Calculated properties

When AlWO4 (C2/m) is measured, the volume is 9.78 Å³/atom (diffraction). According to r2SCAN, AlWO4 [C2/m] has a cell volume per atom of 9.9 Å^3/atom.